Computed values

hexagonal TaMoSe4 (space group #187) by DFT (LDA) (remark: doubtful: it includes the strain energy of another functional's geometry) => formation energy -0.77 eV per atom
Ta2Mo2Co11Ni (space group Amm2) by DFT (PBE) (remark: doubtful: it includes the strain energy of another functional's geometry) => formation energy -0.11 eV per atom
trigonal ScAl3N4 (space group #156) by DFT (PBE) => formation energy -1.40 eV per atom
monoclinic Ge2Bi2Te5 (space group #8) by DFT (PBE) => formation energy -0.11 eV per atom [lab value: Ge2Bi2Te5 (P-3m1): formation enthalpy = -210 kJ/mol, or -0.2418 eV/atom (powder, 298 K, EMF of concentration cells)]
W4S3Se5 (space group Cm), Cm order with 50% unlike pairs by PBE+D3(BJ) => formation energy -0.70 eV per atom
monoclinic Ga8Se7S (space group #6) by PET-OMAD-S+D3(BJ) (machine-learned potential) => formation energy -0.54 eV per atom
orthorhombic TiHfSiGe (space group #25) by PET-OMAD-S (machine-learned potential) => formation energy -0.53 eV per atom
tetragonal AuIn3 (space group #123) by DFT (PBE) => formation energy -0.07 eV per atom
trigonal Ga2Ge2Te5 (space group #164) by r2SCAN+SOC (remark: doubtful: it includes the strain energy of another functional's geometry) => formation energy -0.10 eV per atom
hexagonal CoRhAs (space group #189) by DFT (r2SCAN) => formation energy -0.16 eV per atom
cubic CaHg5 (space group #216) by PBE+D4 => formation energy -0.15 eV per atom
cubic Zn2CdPb (space group #216) by PET-OMat-S (machine-learned potential) => formation energy 0.20 eV per atom
WC-type TaN by PET-OMAD-S (machine-learned potential) => formation energy -1.36 eV per atom [lab value: TaN (hexagonal): formation enthalpy = -251 kJ/mol (298 K)]
B-Ta2O5 by DFT (r2SCAN) (remark: doubtful: it includes the strain energy of another functional's geometry) => formation energy -3.11 eV per atom [lab value: Ta2O5 (phase not stated): formation enthalpy = -2040 kJ/mol (298 K)]
tetragonal ErAgOS (space group #119) by SevenNet-0 (machine-learned potential) => formation energy -1.54 eV per atom
CaTi2S4 (space group Imma) by DFT (LDA) (remark: doubtful: it includes the strain energy of another functional's geometry) => formation energy -1.54 eV per atom